Simulation summary

Cu3VO4 (copper(I) vanadate) [I-42m], external pressure of 4 GPa
functional: DFT (PBE)
lattice constant a: 4.546 Å
lattice constant c: 8.946 Å
density: 5.489 g/cm³
mean distance to the nearest neighbour: 1.868 Å
shortest distance from O to its first shell of neighbours: 1.772 Å
longest distance from O to its first shell of neighbours: 1.772 Å

Ru3RhCo2Al6 [Cmmm]
functional: r2SCAN meta-GGA
lattice constant a: 5.842 Å
lattice constant b: 17.51 Å
lattice constant c: 2.964 Å
density: 7.511 g/cm³
mean distance to the nearest neighbour: 2.522 Å
shortest distance from Co to its first shell of neighbours: 2.505 Å

SrFeInF7 [C2/c]
functional: PBE+U
lattice constant a: 9.623 Å
lattice constant b: 9.627 Å
lattice constant c: 7.719 Å
β of the conventional cell: 128.1 °

tetragonal CaTiO3 [I4/mcm], -3% uniaxial strain along [110]
functional: r2SCAN meta-GGA
lattice constant a: 5.302 Å
lattice constant c: 7.861 Å
density: 4.089 g/cm³
mean distance to the nearest neighbour: 2.030 Å
shortest distance from O to its first shell of neighbours: 1.904 Å
longest distance from O to its first shell of neighbours: 1.965 Å
experiment: unstrained CaTiO3 (I4/mcm): a = 5.498, c = 7.783 Å (298 K, diffraction); unstrained CaTiO3 (orthorhombic, Pnma): density 4.1 g/cm³